DFT results

* orthorhombic Sr2YO3 [#71]: DFT-r2SCAN magnetization M 0.00 μB/atom
* monoclinic Tm2CO [#15]: DFT-r2SCAN (remark: 4f moments left out) magnetization M 0.00 μB/atom
* orthorhombic In3VO6 [#73]: r2SCAN+U magnetization M 0.00 μB/atom
* 6H-BaFeO3 [P63/mmc]: DFT-r2SCAN magnetization M 0.67 μB/atom [lab value: BaFeO3 (cubic perovskite, Pm-3m): saturation moment per atom = 0.7 μB (powder, in a saturating field, magnetisation)]
* cubic Pd3Se4 [#227]: DFT-r2SCAN magnetization M 0.00 μB/atom
* tetragonal BaCa3Ti4O12 [#123]: r2SCANh magnetization M 0.00 μB/atom
* huntite-type GdGa3(BO3)4: DFT-r2SCAN (remark: the magnetic order is undecided) magnetization M 0.35 μB/atom
* tetragonal CuAlTe2 [#122]: B3LYP magnetization M 0.00 μB/atom